| formula | space group | case | functional | result | observed |
|---|---|---|---|---|---|
| IMn₆O₁₈Sr₄ | #197 | - | PBE+U | largest spin moment on one atom 3.150 μB | - |
| O₂Si | #227 | +2.4% strain applied along the [111] axis | non-SCC DFTB (tight binding) | volume 16.4 Å³/atom | unstrained O2Si (Fd-3m): volume 15.04 Å³/atom (diffraction) |